GGA-PBE run on orthorhombic ordered In₀.₇₅Al₀.₂₅As₀.₅P₀.₅ in Pmm2, 2 + 2 superlattice finished: ρ = 4.591 g/cm^3, average nearest-neighbor distance = 2.526 Å, cell parameter a = 4.210 Å, b-axis length = 8.423 Å, c-axis length = 11.90 Å, mean bond length at the P site for 4-fold coordination = 2.549 Å
rVV10 run on trigonal ordered Nb₀.₅Ta₀.₅S₀.₇₅Te₀.₇₅Se₀.₅ in P3m1 finished: ρ = 6.919 g/cm^3, average nearest-neighbor distance = 2.633 Å, cell parameter a = 3.536 Å, c-axis length = 26.25 Å, mean bond length at the Nb site for 6-fold coordination = 2.636 Å
r²SCAN run on tetragonal ordered GaAs₀.₅P₀.₅ in P4̄m2, 3 + 3 superlattice finished: ρ = 4.746 g/cm^3, average nearest-neighbor distance = 2.402 Å, cell parameter a = 3.931 Å, c-axis length = 16.67 Å, mean bond length at the P site for 4-fold coordination = 2.379 Å, mean bond length at the As site for 4-fold coordination = 2.435 Å
GGA-PBE run on monoclinic CdK₂PPbSb in Pc, 2 + 2 superlattice finished: ρ = 4.221 g/cm^3, average nearest-neighbor distance = 2.969 Å, cell parameter a = 11.84 Å, b-axis length = 9.211 Å, c-axis length = 7.944 Å, β (conventional cell) = 90.16 °
LDA run on orthorhombic Al₄NP₃ in Amm2 finished: ρ = 2.589 g/cm^3, average nearest-neighbor distance = 2.132 Å, cell parameter a = 3.640 Å, b-axis length = 7.349 Å, c-axis length = 10.30 Å, average Al nearest-neighbor distance = 2.071 Å
r²SCAN run on MoW3 in R-3m finished: ρ = 16.97 g/cm^3, average nearest-neighbor distance = 2.736 Å, cell parameter a = 8.956 Å, c-axis length = 2.736 Å, mean bond length at the Mo site for 8-fold coordination = 2.740 Å
GGA-PBE run on trigonal Al₃AsSb₂ in P3m1 finished: ρ = 3.952 g/cm^3, average nearest-neighbor distance = 2.589 Å, cell parameter a = 4.291 Å, c-axis length = 10.52 Å, mean bond length at the Al site for 4-fold coordination = 2.630 Å
r²SCAN run on diamond cubic Si in Fd-3m finished: ρ = 2.318 g/cm^3, average nearest-neighbor distance = 2.355 Å, cell parameter a = 5.440 Å, mean bond length at the Si site for 4-fold coordination = 2.355 Å [lab value: density = 2.33 g/cm³ (cubic, 298 K), a = 5.431 Å (diamond cubic, 300 K)]
GGA-PBEsol run on Li2InAs in P4/mmm finished: ρ = 4.872 g/cm^3, average nearest-neighbor distance = 2.763 Å, cell parameter a = 3.181 Å, c-axis length = 6.860 Å, mean bond length at the As site for 8-fold coordination = 2.691 Å
GGA-PBEsol run on orthorhombic CoFe₃MnNi₃ in Amm2, 1 + 1 superlattice finished: ρ = 8.499 g/cm^3, average nearest-neighbor distance = 2.421 Å, cell parameter a = 4.107 Å, b-axis length = 8.193 Å, c-axis length = 5.312 Å, mean bond length at the Fe site for 8-fold coordination = 2.442 Å
GGA-PBEsol run on ZrTaSi2 in Pmn21 finished: ρ = 8.471 g/cm^3, average nearest-neighbor distance = 2.535 Å, cell parameter a = 3.758 Å, b-axis length = 6.683 Å, c-axis length = 5.126 Å, mean bond length at the Ta site for 7-fold coordination = 2.660 Å
r²SCAN run on orthorhombic CMo₂NRuTi in Pmm2, 2 + 2 superlattice finished: ρ = 8.537 g/cm^3, average nearest-neighbor distance = 2.064 Å, cell parameter a = 4.233 Å, b-axis length = 4.245 Å, c-axis length = 7.941 Å, mean bond length at the N site for 6-fold coordination = 2.111 Å
GGA-PBEsol run on orthorhombic ordered Hf₀.₅Zr₀.₅SnO₄ in C222 finished: ρ = 6.283 g/cm^3, average nearest-neighbor distance = 2.051 Å, cell parameter a = 5.597 Å, b-axis length = 10.72 Å, c-axis length = 5.597 Å, mean bond length at the Sn site for 6-fold coordination = 2.071 Å
r²SCAN run on CsKPtC2 in P2/c, 2 + 2 superlattice finished: ρ = 4.899 g/cm^3, average nearest-neighbor distance = 2.146 Å, cell parameter a = 5.224 Å, b-axis length = 10.85 Å, c-axis length = 9.354 Å, β (conventional cell) = 90.14 °
GGA-PBE run on orthorhombic ordered Hg₀.₅Mg₀.₂₅Zn₀.₂₅Se₀.₅Te₀.₅ in Pmm2, 2 + 2 superlattice finished: ρ = 6.053 g/cm^3, average nearest-neighbor distance = 2.661 Å, cell parameter a = 4.434 Å, b-axis length = 4.463 Å, c-axis length = 25.07 Å, mean bond length at the Zn site for 4-fold coordination = 2.619 Å
GGA-PBE run on Sn2SiGeC4 in P3m1, 2 + 2 superlattice finished: ρ = 5.793 g/cm^3, average nearest-neighbor distance = 2.005 Å, cell parameter a = 3.385 Å, c-axis length = 22.31 Å, mean bond length at the Si site for 4-fold coordination = 1.996 Å, mean bond length at the Ge site for 4-fold coordination = 2.037 Å
GGA-PBE run on wurtzite HgS in P6₃mc finished: ρ = 7.178 g/cm^3, average nearest-neighbor distance = 2.592 Å, cell parameter a = 4.239 Å, c-axis length = 6.918 Å, mean bond length at the Hg site for 4-fold coordination = 2.595 Å [lab value: HgS (trigonal, red, P3121): density = 8.1 g/cm³ (293 K)]
rev-vdW-DF2 run on monoclinic ordered Sn₀.₅Ge₀.₅S₀.₂₅Se₀.₇₅ in Pm, 4 + 4 superlattice finished: ρ = 5.433 g/cm^3, average nearest-neighbor distance = 2.626 Å, cell parameter a = 4.415 Å, b-axis length = 3.997 Å, c-axis length = 22.57 Å, β (conventional cell) = 90.17 °
GGA-PBEsol run on orthorhombic ordered YHf₀.₅Ti₀.₅C₄ in Pmmm, 1 + 1 superlattice finished: ρ = 7.134 g/cm^3, average nearest-neighbor distance = 1.867 Å, cell parameter a = 3.525 Å, b-axis length = 5.403 Å, c-axis length = 6.113 Å, mean bond length at the Hf site for 12-fold coordination = 2.357 Å
GGA-PBE run on Al3Ga3Sb2As4 in Pc, 2 + 2 superlattice finished: ρ = 4.469 g/cm^3, average nearest-neighbor distance = 2.515 Å, cell parameter a = 10.25 Å, b-axis length = 8.360 Å, c-axis length = 7.228 Å, β (conventional cell) = 90.05 °
GGA-PBE run on hexagonal Al₂CNTi₄ in P6̄m2, 2 + 2 superlattice finished: ρ = 4.138 g/cm^3, average nearest-neighbor distance = 2.286 Å, cell parameter a = 3.034 Å, c-axis length = 27.32 Å, mean bond length at the N site for 6-fold coordination = 2.094 Å, mean bond length at the C site for 6-fold coordination = 2.099 Å [lab value: Ti2AlC0.5N0.5 (alloy, hexagonal, P63/mmc): density = 4.2 g/cm³ (polycrystal, experimental density)]
r²SCAN run on orthorhombic ordered Cs₀.₅Rb₀.₅CuS₂ in Amm2, 1 + 1 superlattice finished: ρ = 2.910 g/cm^3, average nearest-neighbor distance = 2.510 Å, cell parameter a = 6.641 Å, b-axis length = 6.028 Å, c-axis length = 13.51 Å, mean bond length at the Cs site for 8-fold coordination = 3.584 Å
GGA-PBE run on orthorhombic AlAsInN in Pmm2 finished: ρ = 5.094 g/cm^3, average nearest-neighbor distance = 2.142 Å, cell parameter a = 3.270 Å, b-axis length = 4.057 Å, c-axis length = 5.668 Å, mean bond length at the Al site for 2-fold coordination = 1.895 Å
GGA-PBE run on tetragonal ordered CdTe₀.₅Se₀.₅ in P4/nmm, 4 + 4 superlattice finished: ρ = 6.800 g/cm^3, average nearest-neighbor distance = 2.872 Å, cell parameter a = 4.194 Å, c-axis length = 23.95 Å, mean bond length at the Te site for 6-fold coordination = 3.037 Å, mean bond length at the Se site for 6-fold coordination = 2.916 Å
r2SCAN+D3(BJ) run on trigonal ordered In₀.₇₅Ga₀.₂₅Te₀.₂₅Se₀.₂₅S₀.₅ in P3m1, 2 + 2 superlattice finished: ρ = 5.040 g/cm^3, average nearest-neighbor distance = 2.590 Å, cell parameter a = 3.956 Å, c-axis length = 33.30 Å, mean bond length at the Se site for 3-fold coordination = 2.573 Å, mean bond length at the Te site for 3-fold coordination = 2.700 Å
r²SCAN run on rhombohedral MoTaW₆ in R3̄m, 2 + 2 superlattice finished: ρ = 17.80 g/cm^3, average nearest-neighbor distance = 2.740 Å, cell parameter a = 9.000 Å, c-axis length = 11.01 Å, mean bond length at the Ta site for 8-fold coordination = 2.770 Å, mean bond length at the Mo site for 8-fold coordination = 2.740 Å
GGA-PBEsol run on tetragonal ordered Hf₀.₅Zr₀.₂₅Ti₀.₂₅O₂ in P4̄m2, 1 + 1 superlattice finished: ρ = 8.146 g/cm^3, average nearest-neighbor distance = 2.022 Å, cell parameter a = 3.520 Å, c-axis length = 10.27 Å, mean bond length at the Zr site for 4-fold coordination = 2.047 Å, mean bond length at the Ti site for 4-fold coordination = 1.983 Å
rev-vdW-DF2 run on hexagonal ordered W₀.₅Mo₀.₅SeS in P6̄m2, 2 + 2 superlattice finished: ρ = 7.205 g/cm^3, average nearest-neighbor distance = 2.476 Å, cell parameter a = 3.235 Å, c-axis length = 12.76 Å, mean bond length at the Se site for 3-fold coordination = 2.526 Å, mean bond length at the S site for 3-fold coordination = 2.426 Å
GGA-PBE run on tetragonal Li₂Nb₂O₇Sr in I4/mmm finished: ρ = 4.574 g/cm^3, average nearest-neighbor distance = 2.045 Å, cell parameter a = 3.980 Å, c-axis length = 18.31 Å, mean bond length at the Nb site for 6-fold coordination = 1.998 Å [lab value: a = 3.958, c = 18.011 Å (diffraction)]
GGA-PBEsol run on tetragonal AgAu in P4/mmm, 3 + 3 superlattice finished: ρ = 15.08 g/cm^3, average nearest-neighbor distance = 2.866 Å, cell parameter a = 2.867 Å, c-axis length = 12.25 Å, mean bond length at the Au site for 12-fold coordination = 2.881 Å, mean bond length at the Ag site for 12-fold coordination = 2.867 Å
rev-vdW-DF2 run on trigonal ordered Hf₀.₅Zr₀.₅SnS₂Se₂ in P3m1, 1 + 1 superlattice finished: ρ = 5.368 g/cm^3, average nearest-neighbor distance = 2.644 Å, cell parameter a = 3.742 Å, c-axis length = 24.26 Å, mean bond length at the Hf site for 6-fold coordination = 2.571 Å, mean bond length at the Zr site for 6-fold coordination = 2.585 Å
rev-vdW-DF2 run on trigonal ordered W₀.₅Mo₀.₅SeTe₀.₅S₀.₅ in P3m1, 1 + 1 superlattice finished: ρ = 7.886 g/cm^3, average nearest-neighbor distance = 2.539 Å, cell parameter a = 3.325 Å, c-axis length = 13.14 Å, mean bond length at the Te site for 3-fold coordination = 2.715 Å, mean bond length at the S site for 3-fold coordination = 2.440 Å